Computed values

Ba32Ti7SiN32 (space group P1) by r2SCANh => heat of formation -1.0 eV/atom
CaHgSn2P2 (space group P-3m1) by r²SCAN => heat of formation -0.5 eV/atom
TiGe3O8 (space group P21/c) by r²SCAN => average volume per atom 10 Å3/atom
B14As3P11 (space group P-4m2) by r2SCAN+rVV10 => D_calc 3.53 g/cc, E_compound − E_competing phases 15 meV/atom, E_coh 5.27 eV/atom
In2S3 (space group R-3c) by r2SCAN+rVV10 => average volume per atom 22 Å3/atom; vs experiment: volume = 21.83 Å³/atom (diffraction)
SrGdO2F (space group Pnma) by an estimate of Ce³⁺'s light (r2SCAN+U ΔSCF and a learned potential's force constants) => estimated Stokes shift of the Ce³⁺ emission 0.59 eV, predicted full width at half maximum of each of the two Ce³⁺ emission sub-bands at 300 K 323 meV
zinc-blende SiC by r2SCAN (on a learned potential's structures, which DFT didn't relax again where its forces were small, with any size correction from that potential's own relaxations) => interstitial Cu migration barrier along the lowest-energy path 1.66 eV
Sc2ZrWRu4 (space group R-3m) by r²SCAN => heat of formation -0.5 eV/atom
K2Pt8P(0 1 1) surface (space group Amm2) by r²SCAN => surface energy σ 1.2 J/m2
Mg4Fe8(SO4)7(SeO4)F8 (space group P1) by r2SCAN+U => shear modulus μ 36 GPa, modulus of elasticity in tension 93 GPa
CO2 (space group I-42d) by DD-RSH-CAM => calculated DD-RSH-CAM minimum direct gap minus fundamental gap 0.16 eV
Sc3HfN (space group R-3m) by r²SCAN (remark: the magnetic order is undecided) => net spin moment 0.0 μB/atom
Ti4Al2Po (space group P4/nmm) by r²SCAN => heat of formation -0.3 eV/atom
TlSr2MoReTcO12 (space group C2/c) by r²SCAN => heat of formation -2.2 eV/atom
NiTi7O16 (space group P-4m2) by r²SCAN => average volume per atom 11 Å3/atom
Hf2Sn3O10 (space group Cmmm) by HSE06 => average volume per atom 12 Å3/atom
Hf8ON2(1 0 0) surface (space group C2/m) by r²SCAN => surface energy σ 2.1 J/m2
LiBiMg7Sn3O16 (space group P1) by r²SCAN => heat of formation -2.3 eV/atom
half-Heusler MgNiSb by HSEsol => heat of formation -0.5 eV/atom
Ca4Ru6O19 (space group I23) by r²SCAN => net spin moment 0.0 μB/atom
B20 CoSi (space group P213) by PBEsol => average volume per atom 11 Å3/atom
V5Ge3(0001) surface (space group P63/mcm) by r²SCAN => electron work function 3.7 eV
Ba2OTe (space group P4/nmm) by r²SCAN => heat of formation -2.5 eV/atom
ZnAs2O4 (space group Pnma) by r2SCAN+rVV10 => Wulff-averaged surface energy 0.46 J/m2, fraction of the Wulff shape covered by the predominant {hkl} family 43 %, degree of flatness of the equilibrium particle shape 1.01, degree of elongation of the equilibrium particle shape 1.75, Wulff shape sphericity Ψ 0.88, E_f of a 5 nm nanoparticle -1.335 eV/atom
LaMgGe(0 1 0) surface (space group Cmcm) by r²SCAN => electron work function 2.5 eV
Re4CN (space group P-6m2), rich: C by r²SCAN => surface energy γ of the lowest-energy face in its most stable termination at the carbon-rich limit 1.46 J/m2
Sc18Co8Ga4GeSi (space group P4/mmm) by r²SCAN => E_compound − E_competing phases 67 meV/atom, total DOS at the Fermi energy 0.44 per eV per atom
chalcopyrite CuAlSe2 (space group I-42d) by r2SCAN+rVV10 => D_calc 4.83 g/cc, E_compound − E_competing phases -35 meV/atom, E_coh 4.06 eV/atom; vs experiment: density = 4.7 g/cm³ (chalcopyrite)
LuBiO4 (space group P4/nbm) by DD-RSH-CAM => bandgap calculated with the DD-RSH-CAM functional 3.24 eV
Ca3Te2Se(21-30) surface (space group P63/mmc) by r2SCAN+rVV10 => surface energy σ 0.7 J/m2
NaFe4Ge2 (space group P42/mnm) by r²SCAN (remark: the magnetic order is undecided) => net spin moment 0.0 μB/atom
NbOsSi2 (space group Pbam) by r²SCAN => D_calc 9.73 g/cc, E_compound − E_competing phases 56 meV/atom, E_coh 6.50 eV/atom, total DOS at the Fermi energy 0.47 per eV per atom